DFT results

With r2SCAN (on a learned potential's structures, which DFT didn't relax again where its forces were small, with any size correction from that potential's own relaxations), we obtain for orthorhombic CoLa₂O₄ a migration energy Em of Cu_i along the easiest route of 0.365 eV.

Calculations on alpha-titanium with DFT (PBEsol) yield a net spin moment of 0.00 Bohr magnetons per atom.

With r2SCAN meta-GGA, we obtain for the (010) surface plane of Sn₃Co₂Fe in Pmma, orthorhombic a H₂O adsorption energy ΔE_ads in the molecular state from r2SCAN of -0.31 eV.

Calculations on Zn₂SeS in P4̄m2, tetragonal with r2SCAN meta-GGA yield a shear modulus of 33 GPa and a Young's modulus of 85 GPa.

With r2SCAN meta-GGA, we obtain for the (101) surface of Ag2In2SeS3 in C2 a H₂ adsorption energy ΔE_ads in the molecular state from r2SCAN of -0.07 eV.

With r2SCAN meta-GGA, we obtain for interstitial H in Zr3O in R32 an Eb of one added H atom of 0.58 eV, an effective volume of one added hydrogen atom of 0.5 Å³ and a M_tot(host cell + one H atom) − M_tot(host cell) of 0.00 μ_B.

Calculations on Cu2ZnSiSe4 in I-4 with r2SCAN+rVV10 yield a net spin moment of 0.00 Bohr magnetons per atom.

Calculations on antifluorite dilithium selenide with HSE06 with spin-orbit coupling yield a calculated energy band gap of 3.68 eV.

With r2SCAN+rVV10, we obtain for Ga2Te3 in Cc (remark: another defect is cheaper) an E_form of the lowest-energy stoichiometric antisite pair of 2.42 eV.

Calculations on Zn₂PdSc in Fm3̄m, cubic with r2SCAN meta-GGA yield a crystal density of 7.58 g/cc, a cohesive energy (E_coh) of 3.33 eV per atom and a N(EF) of 0.372 per eV per atom.

Calculations on MgLu₂₄Sr₁₁O₄₈ in Imm2, orthorhombic with r2SCAN meta-GGA yield a calculated energy band gap of 3.50 eV.

Calculations on LaGeSbO₆ in P312, trigonal with r2SCAN+rVV10 yield an E_f of -2.42 eV per atom.

With r2SCAN meta-GGA, we obtain for BaMg2O3 in Immm a crystal density of 4.91 g/cc, an energy relative to competing phases of 48 meV/atom and a cohesive energy (E_coh) of 5.19 eV per atom.

With r2SCAN meta-GGA, we obtain for Rh₆SrSi₄ in P6̄m2, hexagonal a crystal density of 8.39 g/cc, an energy relative to competing phases of -17 meV/atom, a cohesive energy (E_coh) of 5.74 eV per atom and a N(EF) of 0.31 per eV per atom.

With r2SCAN+rVV10, we obtain for (C5H9N4)(CH3O3S)·H2O in P-1 a self-trapping energy EST of a hole of 0.405 eV and a hole polaron level above the VBM of 0.97 eV.

When ScRu (Pm-3m) is measured, the formation enthalpy is -89 kJ/mol (powder, direct synthesis calorimetry). Calculations on B2 ScRu in Pm-3m with DFT (PBEsol) yield an E_f of -0.49 eV per atom.